Crystal; Symmetry; System; Method; Remark; Result; observed
N5NbTi3Zr; I4mm, No. 107; +1.5% equibiaxial strain in (001); DFT-LDA; -; theoretical band gap 0.0 eV; -
Zr3Cu; Pm-3m; -; MEAM (force field); -; volume 20 Å³ per atom; -
rocksalt tin monoselenide; Fm-3m, No. 225; -; r2SCAN+rVV10; doubtful; theoretical band gap 0.0 eV; SnSe (orthorhombic Pnma layered): band gap 0.94 eV (powder, 300 K, diffuse reflectance)
N7Nb4Ta3; C2/m, No. 12; -; PET-OMAD-S (machine-learned potential); without LO-TO splitting; highest zone-center phonon 623 cm⁻¹; -
Si2TiZr; Pm, No. 6; -; DFT (PBEsol); -; formation energy -0.9 eV per atom; -
tetrataenite (FeNi); -; -; DFT (PBE); -; volume 11 Å³ per atom; volume 11.49 Å³/atom (diffraction)
In3GaAs4; Pmmm; at 3 GPa; r2SCAN meta-GGA; -; density of states within about 0.2 eV of the Fermi level 0.377 states/eV per atom; -
BaCaNb2O6; P4/mmm, No. 123; -; revPBE; -; volume 14 Å³ per atom; -
CdCu2Te4Ti; I-42m, No. 121; uniaxially strained by +1% along [110], zero transverse strain; DFT (PBEsol); -; "energy relative to the unstrained cell 0.677 meV/atom; uniaxial stress, positive in tension 0.752 GPa"; -
Br8CdHg3; P-42m, No. 111; -; HSE06@PBE; -; theoretical band gap 2.6 eV; -
Tl2SiF6; Fm-3m; -1% biaxial strain in the (111) plane; DFT (PBEsol); without LO-TO splitting; highest zone-center phonon 701 cm⁻¹; unstrained Tl2SiF6 (Fm-3m): highest zone-centre phonon 690 cm⁻¹ (powder, ATR infrared spectroscopy)
AlInO3; R32, No. 155; -; DFT (PBEsol); doubtful; hole mass (harmonic mean over directions) 1.810 m_e; -
body-centered cubic nickel; -; -; revPBE; doubtful: it includes the strain energy of another functional's geometry; energy relative to the fcc structure 99.71 meV/atom; -
Al2LaLuO6; P4/mmm, No. 123; pressurized to 6 GPa; DFT-LDA; -; theoretical smallest direct gap 3.366 eV; -
NaLiSe; F-43m; -1.5% biaxial strain in the (001) plane; GLLB-SC; -; hole mass (harmonic mean over directions) 0.893 m_e; -
CdO8W2Zn; P2, No. 3; -2% equibiaxial strain in (001); vdW-DF-cx; -; electron effective mass 2.18 electron masses; -
AlInN2; Pmc21, No. 26; +0.8% equibiaxial strain in (001); DFT (PBE); without LO-TO splitting; highest zone-center phonon 687 cm⁻¹; -
Al2C4Nb3Ti3; P-3m1, No. 164; -; PW91; -; formation energy -0.8 eV per atom; -
edgarbaileyite (Hg6O7Si2); -; +1% equibiaxial strain in (010); HSE06@PBE; -; theoretical band gap 1.9 eV; -
SeSiSr3; P3m1, No. 156; -; DFT (PBE); -; lowest optical phonon at the zone centre (negative if imaginary) 40.67 cm⁻¹; -
Ga9La2Sc; P-3m1, No. 164; -; PET-OMAD-S (machine-learned potential); without LO-TO splitting; highest zone-center phonon 238 cm⁻¹; -
BiSbSeTe2; P2/m; -; MACE-MPA-0+D3(BJ) (machine-learned potential); -; bulk modulus 34 GPa; -
Ge5Si4Ta; I-4m2, No. 119; -; DFT (PBE); doubtful: it includes the strain energy of another functional's geometry; formation energy 0.3 eV per atom; -
Ni3TeO6; R3; -1% biaxial strain in the (0001) plane; DFT (PBEsol); -; volume 10 Å³ per atom; unstrained Ni3TeO6 (R3): volume 10.34 Å³/atom (diffraction)
AsCN4Ta6; Pm, No. 6; -; DFT (PBE); -; "lattice constant a 5.448 Å; lattice constant b 6.011 Å; lattice constant c 5.465 Å; density 13.10 g/cm³; mean distance to the nearest neighbour 2.125 Å; β of the conventional cell 119.5 °"; -
S6Sn2V; P-3m1, No. 164; -; rev-vdW-DF2; -; magnetic moment 0.1 μB per atom; -
S3SeW2; P3m1, No. 156; -1.2% equibiaxial strain in (0001); PBE+D3(BJ); -; volume 18 Å³ per atom; -
Pd4Se5Te5Zr; P3m1, No. 156; -; vdW-DF-cx; -; theoretical band gap 0.0 eV; -
AlCu; P-6m2; -; PBEsol+D3(BJ)-ATM; -; density of states within about 0.2 eV of the Fermi level 0.228 states/eV per atom; -
Ca2H3O6P; P-62m, No. 189; under uniaxial strain of +2.4% in the [0001] direction; MACE-MPA-0 (machine-learned potential); -; "energy relative to the unstrained cell 1.437 meV/atom; uniaxial stress, positive in tension 1.707 GPa"; -
NSiVZr; R3m, No. 160; -; DFT-LDA; -; "density of states within about 0.2 eV of the Fermi level 0.626 states/eV per atom; mean Fermi velocity 3.299 10⁵ m/s"; -
CdHgS2; P3m1; -; optB88-vdW; -; bulk modulus 55 GPa; -